DFT results

Bi2O2Se in I4/mmm, P = 2.5 GPa / DFT (LDA) / volume 17.2 Å³/atom; vs measured: Bi2O2Se (I4/mmm) at ambient pressure: volume 18.49 Å³/atom (diffraction)
CdSSeTeZn2 in C2 / DFT-PBEsol (remark: without LO-TO splitting) / top optical phonon 282 cm-1
Mo2Si in P4/nmm, same cell size and shape as Ti2Si / DFT-PBEsol / density of states within about 0.2 eV of the Fermi level 0.734 states/eV per atom / Drude plasma energy (mean over directions) 4.143 eV / Drude plasma energy (in the basal plane) 4.797 eV / Drude plasma energy (along c) 2.337 eV / resistivity times mean free path, ρλ (mean over directions) 11.44 10⁻¹⁶ Ω m² / resistivity times mean free path, ρλ (in the basal plane) 8.834 10⁻¹⁶ Ω m²
ordered Ba0.5Ca1.5Zn in P4mm / BLYP / elastic constant C33 38.37 GPa / elastic constant C44 15.21 GPa / Poisson's ratio (Hill average) 0.278 / longitudinal speed of sound in a polycrystal 3.768 km/s / transverse speed of sound in a polycrystal 2.091 km/s / elastic Debye temperature 216.3 K
HfS2 in Pbcn / DFT-r2SCAN / energy of formation -1.73 eV/atom
CGeSi2 in P-4m2 / DFT-PBEsol (remark: doubtful: the cell and its end members may not have kept one structure) / energy of mixing from SiC and SiGe in the F-43m structure 408.5 meV/atom
Mg3Se7Zn4 in R3m / PET-OMat-S (machine-learned potential) / shear modulus (Hill average) 20.77 GPa / Young's modulus (Hill average) 54.73 GPa / elastic constant C11 83.10 GPa / elastic constant C12 35.56 GPa / elastic constant C13 30.21 GPa / elastic constant C33 92.67 GPa
Al5As3Sb2 in R3m / DFT-r2SCAN (remark: without LO-TO splitting) / top optical phonon 379 cm-1